Simulation summary

Crystal; Symmetry; Theory; R2SCAN gap with the coupling [eV]; experiment
LiSrSeCl; R-3m, rhombohedral; r2SCAN with spin–orbit coupling; 3.82; -
RbBi3O4I2; Amm2, orthorhombic; r2SCAN with spin–orbit coupling; 1.59; -
Tl2Ca(SeO3)2; C2/m; r2SCAN with spin–orbit coupling; 2.58; -
KNO3 phase IV; Pnma, orthorhombic; r2SCAN with spin–orbit coupling; 3.90; -
MgO; P63/mmc, hexagonal; r2SCAN with spin–orbit coupling; 5.16; MgO (Fm-3m): band gap = 7.8 eV
CaY2Se4; Pnma, orthorhombic; r2SCAN with spin–orbit coupling; 1.47; -
UO3; Pm-3m; r2SCAN with spin–orbit coupling; 1.00; band gap = 2.17 eV (experimental value quoted from Idriss)
BaSi7N10; Pc; r2SCAN with spin–orbit coupling; 4.49; -
Sr4Nb2O9; C2/c, monoclinic; r2SCAN with spin–orbit coupling; 3.51; -
Rb6O2Se; P31m; r2SCAN with spin–orbit coupling; 1.68; -
HfCl2F2; P2/c, monoclinic; r2SCAN with spin–orbit coupling; 5.02; -
SrCaGe4; F-43m, cubic; r2SCAN with spin–orbit coupling; 0.12; -